- Ga3Al2P4As [Cm], (010) surface, 3.9 Å film: PBEsol VBM depth below vacuum 5.7 eV
- orthorhombic perovskite barium zirconium sulfide(001) surface, film 10.5 angstroms in thickness: PBE (remark: doubtful: a label or description may not fit the structure that was computed) VBM depth below vacuum 5.8 eV
- ordered Hf$_{0.5}$Ti$_{0.5}$O$_2$(100) surface [Pmn2$_1$], film 7.8 angstroms in thickness: PBEsol VBM depth below vacuum 7.4 eV
- TaNO [C2/m], (001) surface, 19.3 Å film: PBE VBM depth below vacuum 6.0 eV
- Cs3HBr2 [P-6m2], (11-20) surface, 9.8 Å film: PBE+D3 VBM depth below vacuum 3.5 eV
- ordered Mg$_{0.5}$Cd$_{0.5}$Se(010) surface [Pmn2$_1$], film 8.5 angstroms in thickness: PBE VBM depth below vacuum 6.1 eV
- cubic aluminum antimonide(110) surface, film 8.8 angstroms in thickness: PBE VBM depth below vacuum 4.9 eV; vs observed: ionisation energy 5.22 eV ((110) face)
- Cd$_3$S$_2$Se(11$\bar{2}$0) surface [P3m1], film 4.3 angstroms in thickness: PBEsol VBM depth below vacuum 6.0 eV
- lithium gallium telluride (LiGaTe$_2$) [R3m], (11$\bar{2}$0) surface plane, film 19.8 angstroms in thickness: PBEsol0 VBM depth below vacuum 6.0 eV
- W2S3Se [Cm], sheet, 3 layers: r2SCAN (remark: doubtful) VBM depth below vacuum 4.7 eV
- ScGaMgO$_4$(11$\bar{2}$0) surface [R3m], film 8.3 angstroms in thickness: PBEsol VBM depth below vacuum 5.7 eV
- zirconium oxide (ZrO$_2$) [P4$_2$/nmc], (100) surface plane, film 21.7 angstroms in thickness: PBE VBM depth below vacuum 5.9 eV
- NaInSeTe [C2/m], (100) surface, 12.0 Å film: HSE06@PBE VBM depth below vacuum 6.2 eV
- KNaTe(001) surface [Pnma], film 13.9 angstroms in thickness: PBEsol VBM depth below vacuum 3.6 eV
- Si$_2$CN$_4$(100) surface [Aea2], film 11.1 angstroms in thickness: optB88-vdW VBM depth below vacuum 6.7 eV
- SnSSe(110) surface [Imma], film 10.6 angstroms in thickness: PBE VBM depth below vacuum 5.8 eV
- BiSbS3 [Cm], sheet, 3 layers: LDA (remark: doubtful) VBM depth below vacuum 6.3 eV
- SnGe$_2$SeTe$_2$(11$\bar{2}$0) surface [P3m1], film 8.4 angstroms in thickness: LDA VBM depth below vacuum 4.8 eV
- rock-salt lithium hydride(001) surface, film 16.1 angstroms in thickness: PBE0@PBE VBM depth below vacuum 5.1 eV
- sodium magnesium fluoride (NaMgF$_3$) [Pnma], (001) surface plane, film 5.4 angstroms in thickness: LDA VBM depth below vacuum 8.1 eV
- InGaPAs [Cm], (010) surface, 10.2 Å film: HSE06@PBE VBM depth below vacuum 5.4 eV
- gallium(II) sulfide (GaS), arsenic substituting for sulfur in a sheet, site fraction 1/18: HSE06@PBE VBM depth below vacuum 6.3 eV
- TiGe2O6 [C2], (001) surface, 17.6 Å film: PBE VBM depth below vacuum 8.1 eV
- Pb$_2$SnSe$_3$(100) surface [I4/mmm], film 4.3 angstroms in thickness: optB86b-vdW VBM depth below vacuum 4.9 eV